DFT results

crystal, space group, system, functional, atomic volume [Å^3/atom], lab value
ScTi2TaO8, I-4m2, -, PET-OMat-S+D3(BJ) (machine-learned potential), 12, -
Cs2GeP2, Ibam, under biaxial strain of -1.2% in the (100) plane, PET-MAD-S 1.6 (machine-learned potential), 34, -
AuPdPtSn2, P3m1, -, MS1, 19, -
BaTiAs2, P63/mmc, +3.6% biaxial strain in the (0001) plane, HISS, 26, -
Cd4MgS3Te2, I-4m2, -, vdW-DF3-opt1, 28, -
Cs2F4V, I4/mmm, -, DFT-LDA, 17, -
OsO4, I-42m, at 4 GPa, DFT-LDA, 12, OsO4 (C2) at ambient pressure: volume 16.43 Å³/atom (diffraction)
S2Si3TeY6, C2/m, -, MACE-MPA-0 (machine-learned potential), 24, -
Y2ZnIn, P4/mmm, +2.4% uniaxial strain along [001], MS0, 25, -
GaLi2O4V, I-4, -, DFT (PBEsol), 11, -
Al2BP3, P3m1, pressurized to 1.5 GPa, AM05, 17, -
GeO4Ti, I-4m2, under biaxial strain of -2% in the (001) plane, DFT-LDA, 11, -